PET-MAD-S 1.6 (machine-learned potential) gives Zr3VC3N (space group R3m) an average volume per atom of 11.8 Å^3/atom. rVV10 gives C7H5BrO2 (space group P21) an average volume per atom of 10.8 Å^3/atom. MACE-MPA-0 (machine-learned potential) predicts that Y2Zr2Se3S3 (space group Pm) has an average volume per atom of 25.8 Å^3/atom. Measurements on Mg2SiO4 (Imma) at ambient pressure find a volume of 9.63 Å³/atom (diffraction). r2SCAN predicts that modified spinel Mg2SiO4 (under 20 GPa) has an average volume per atom of 8.7 Å^3/atom. MACE-MPA-0 (machine-learned potential) gives HfV2NiSi4 (space group Pm) an average volume per atom of 13.7 Å^3/atom. r2SCAN gives Cd4ZnS5 (space group I-4m2) (-0.8% biaxial strain in the (001) plane) an average volume per atom of 24.1 Å^3/atom. Measurements on C7H5F2NO (P21) at ambient pressure find a volume of 10.34 Å³/atom (123 K, diffraction). r2SCAN+D3(BJ) predicts that C7H5F2NO (space group P21) (at 4 GPa) has an average volume per atom of 8.3 Å^3/atom. r2SCAN predicts that PbTi2SiO6 (space group Fm-3m) (under 8 GPa) has an average volume per atom of 11.4 Å^3/atom. Measurements on unstrained V3Pd (Pm-3n) find a volume of 13.96 Å³/atom (diffraction). HSE06 predicts that A15 V3Pd (space group Pm-3n) (+1.5% uniaxial strain along [111]) has an average volume per atom of 13.5 Å^3/atom. r2SCAN+D3(BJ) predicts that Sb4Se3 (space group R-3m) has an average volume per atom of 28.3 Å^3/atom. PET-MAD-S 1.6 (machine-learned potential) predicts that Zr2Au2Al3Ga (space group Fmmm) has an average volume per atom of 17.2 Å^3/atom. MACE-MPA-0 (machine-learned potential) gives CoIrNi2Cu2 (space group C2/m) an average volume per atom of 12.0 Å^3/atom. r2SCAN gives Ta5MoCo4 (space group P4/mmm) an average volume per atom of 14.6 Å^3/atom. Measurements on unstrained TeO2 (P41212) find a volume of 14.70 Å³/atom (diffraction). TM gives α-TeO2 (uniaxial strain ∥ [001]: +2%) an average volume per atom of 14.5 Å^3/atom. r2SCAN gives Zr4N3 (space group Cmmm) ((001)-plane biaxial strain: -1.2%) an average volume per atom of 13.6 Å^3/atom. PET-OMAD-S (machine-learned potential) predicts that Sc2Bi2TeSe (space group P4mm) (+1% biaxial strain in the (100) plane) has an average volume per atom of 25.6 Å^3/atom. PET-MAD-S 1.6 (machine-learned potential) predicts that SnGeSeTe (space group R-3m) (ordered R-3m structure with 38% unlike-atom pairs) has an average volume per atom of 27.1 Å^3/atom. PBEsol gives MoCu (space group R-3m) an average volume per atom of 13.6 Å^3/atom. PET-MAD-S 1.6 (machine-learned potential) gives Ag2SbGaTe4 (space group C2) an average volume per atom of 34.1 Å^3/atom. r2SCAN gives Ni3In2Se2 (space group R-3m) an average volume per atom of 17.2 Å^3/atom. r2SCAN predicts that In5GaAs3Sb3 (space group Pmm2) has an average volume per atom of 30.8 Å^3/atom. SOGGA gives FrMnBi (space group P4/nmm) an average volume per atom of 34.3 Å^3/atom. r2SCAN gives In3AlAs2Sb2 (space group P-4m2) (uniaxial strain ∥ [100]: +3.6%) an average volume per atom of 30.5 Å^3/atom. PET-OMat-S (machine-learned potential) predicts that TiIrCu4 (space group F-43m) (+1.2% biaxial strain in the (001) plane) has an average volume per atom of 13.0 Å^3/atom.